With SevenNet-0 (machine-learned potential), we obtain for tetragonal ordered Hf0.5Zr0.5N (P4/mmm) ([100] axis strained uniaxially by -2%) (remark: without LO-TO splitting) an ω_max(Γ) of 387 cm⁻¹.
With DFT-PBE, we obtain for orthorhombic ordered AlP0.25As0.75 (Pmm2) a formation energy per atom of -0.52 eV/atom.
In experiments on NbS2 (3-layer polytype, R3m), the highest zone-centre phonon is 450 cm⁻¹ (Raman spectroscopy). Calculations on trigonal NbS2 (P-3m1) with PBE+D3(BJ) (remark: without LO-TO splitting) yield an ω_max(Γ) of 407 cm⁻¹.
With DFT-PBEsol, we obtain for tetragonal Ru7Co (P4/mmm) ([001] axis strained uniaxially by +0.8%) a density of states within about 0.2 eV of the Fermi energy of 1.123 states/eV per atom, an energy relative to the unstrained structure of 0.941 meV per atom and a stress along the uniaxial loading direction (positive for tension) of 3.055 GPa.
Calculations on trigonal La2YLuO6 (P3m1) (biaxially strained by -0.75% in the (0001) plane) with DFT-PBEsol (remark: doubtful) yield a harmonic average of the effective mass of holes over crystal directions of 1.116 m₀.
With PET-MAD-S 1.6 (machine-learned potential), we obtain for monoclinic Ga6SbBi5 (Cm) a compression modulus of 43 GPa.
With DFT-PBE, we obtain for rhombohedral BAlP2 (R3m) (remark: without LO-TO splitting) an ω_max(Γ) of 696 cm⁻¹.
Calculations on monoclinic BiMn2SbO6 (Cm) with vdW-DF yield a magnetization M of 0.80 μB/atom.